Computed values

crystal & symmetry & system & theory & remark & result & observed \\
\hline
CdMnSe2 & Cm & neutral Mn-on-Cd antisite, 32-atom cell & WC & - & total spin moment per cell 5 μ_B; largest single-site spin moment (m$_{max}$) 4.588 μ_B & - \\
CoSbS(001) surface & P2$_1$3, #198 & 8.8 Å thick film & revPBE & - & electron affinity χ 4.26 eV & - \\
Heusler VMn$_2$Al(110) surface & Fm$\bar{3}$m, #225 & 8.1 Å thick film & PBEsol & doubtful & electronic DOS in a window of about ±0.2 eV centered on the Fermi energy 0.901 states/eV per atom; spin polarisation near the Fermi level -35.14 %; largest single-site spin moment (m$_{max}$) 2.319 μ_B & - \\
EuTe(001) surface & Fm$\bar{3}$m, #225 & 15.9 Å thick film & PBEsol & doubtful & electronic DOS in a window of about ±0.2 eV centered on the Fermi energy 0.745 states/eV per atom; spin polarisation near the Fermi level 84.11 % & - \\
epsilon-Au$_3$In(100) surface & - & 7.1 Å thick film & PBE+D3(BJ) & doubtful: it includes the strain energy of another functional's geometry & surface energy σ 1.35 J/m2 & - \\
Sc$_3$InAlGaN$_6$ & Cm, #8 & - & PBEsol & - & Hill-averaged shear modulus G$_H$ 128.1 GPa; modulus of elasticity (Hill average) 319.6 GPa; ω$_{max}$(Γ) of the simulation cell 679.0 cm^-1; excess enthalpy over a mechanical mixture of Cm Sc$_3$InAl$_2$N$_6$ and Cm Sc$_3$InGa$_2$N$_6$ 1.559 meV/atom; ν (Hill average) 0.247; polycrystalline P-wave velocity 8.258 km s⁻¹ & - \\
pyrite-type ZnSe$_2$ & - & Br atom occupying a Se lattice site, 1 out of 16 & PBE+D3(BJ) & doubtful: it includes the strain energy of another functional's geometry & ΔE$_{sub}$ 0.04 eV & - \\
PtSSe & C2/m, #12 & Sb atom occupying a Pt lattice site (next to 2 S and 4 Se), 12.5% Sb doping & r2SCAN+rVV10 & doubtful: it relaxed to a cell whose proportions differ from the given one's by over 8% & electronic DOS in a window of about ±0.4 eV centered on the Fermi energy 0.178 states/eV per atom & - \\
In & I4/mmm, #139 & - & LDA & - & electronic DOS in a window of about ±0.4 eV centered on the Fermi energy 0.444 states/eV per atom & - \\
SnSi$_5$Ge$_6$ & P$\bar{4}$m2, #115 & - & GFN1-xTB (tight binding) & - & bulk elastic modulus 74 GPa & - \\
ordered Ge$_{0.5}$Si$_{0.5}$CrTe$_3$ & R3, #146 & freestanding sheet, layer count 1 & rVV10 & - & E$_{form}$ -0.02 eV atom⁻¹ & - \\
HfScW$_2$Mo$_2$ & Imm2, #44 & - & SCAN & doubtful: it includes the strain energy of another functional's geometry & E$_{form}$ -0.06 eV atom⁻¹ & - \\
ordered Hf$_{0.5}$Zr$_{0.5}$Al$_3$ & Cmcm, #63 & - & LAK & doubtful: it includes the strain energy of another functional's geometry & excess enthalpy over a mechanical mixture of I4/mmm ZrAl$_3$ and I4/mmm HfAl$_3$ 0.452 meV/atom & - \\
Al6N5P & P3m1 & neutral H interstitial, 36-atom cell, from the pure elements & PBEsol & - & ΔE$_f$ 0.73 eV & - \\
MgCdZnO3 & Cmc21 & N substituting for O (next to 1 Cd, 1 Mg and 2 Zn), 8.33% N & PBE & doubtful & largest single-site spin moment (m$_{max}$) 0.449 μ_B & - \\
SC16 GaAs(001) surface & Pa$\bar{3}$, #205 & 3.5 Å thick film & LDA & - & electron affinity χ 3.89 eV & GaAs (F-43m): electron affinity 4.07 eV (300 K) \\
Ta2NbIr & Fm-3m & W substituting for Nb, 1 in 8 & PBEsol & - & ΔE$_{sub}$ 0.43 eV & - \\
InAl$_2$P$_2$As(100) surface & Imm2, #44 & 4.0 Å thick film & PBE & - & calculated band gap E$_g$ 2.04 eV & - \\
rock-salt ScAs & Fm$\bar{3}$m, #225 & neutral As interstitial, supercell size: 32 atoms & PBEsol & - & electronic DOS in a window of about ±0.4 eV centered on the Fermi energy 0.297 states/eV per atom & - \\
YCu(110) surface & Pm$\bar{3}$m, #221 & 4.8 Å thick film & r²SCAN & - & vacuum work function 3.21 eV & - \\
ordered Sr$_{0.5}$Ca$_{0.5}$F$_2$ & P4/mmm, #123 & - & PBE0@PBE & - & calculated band gap E$_g$ 9.95 eV & - \\
LiSi$_2$N$_3$(110) surface & Cmc2$_1$, #36 & 4.6 Å thick film & PBE+D3 & - & calculated direct gap E$_g$,dir 3.476 eV & - \\
ordered CsIn$_{0.5}$Al$_{0.5}$Br$_2$Cl & I4/mmm, #139 & - & PBEsol & - & volume per atom 33.0 Å³ per atom & - \\
ordered W$_{0.75}$Mo$_{0.25}$N & Pmn2$_1$, #31 & - & PET-OMat-S (machine-learned potential) & - & E$_{form}$ -0.26 eV atom⁻¹ & - \\
InGa2As2Sb & P3m1 & - & PBEsol & - & elastic stiffness constant C$_{44}$ 28.36 GPa & - \\
L11 NiCu(11$\bar{2}$0) surface & - & 6.2 Å thick film & PBEsol & - & mean nearest-neighbour distance 2.394 Å; extent of the slab's atomic coordinates along the surface normal 4.920 Å; shortest nearest-neighbor distance 2.336 Å & - \\
cubic Ba2CoO6W & Fm-3m & magnesium-for-cobalt substitution (MgCo), 1 in 4 & PBEsol & - & total spin moment per cell 9.002 μ_B; largest single-site spin moment (m$_{max}$) 2.592 μ_B & - \\
Sc5InN6 & P2/m & neutral In-on-Sc antisite (site 2 of 3), 24-atom cell, from the pure elements & PET-OMat-S (machine-learned potential) & - & ΔE$_f$ 4.63 eV & - \\
ZrPtSi & Pnma, #62 & - & PBEsol & doubtful: it includes the strain energy of another functional's geometry & E$_{form}$ -1.23 eV atom⁻¹ & - \\
NbWMoC$_3$ & P3m1, #156 & - & PBE & - & cell length a 2.959 Å; c 8.571 Å & - \\
Mo$_2$NiB$_2$ & Immm, #71 & - & SevenNet-l3i5 (machine-learned potential) & - & volume per atom 10.4 Å³ per atom & volume 10.23 Å³/atom (diffraction) \\
ordered Cd$_{0.5}$Hg$_{0.5}$Se$_{0.5}$Te$_{0.5}$(11$\bar{2}$0) surface & R3m, #160 & 8.9 Å thick film & HSE06 & - & electron affinity χ 4.20 eV & - \\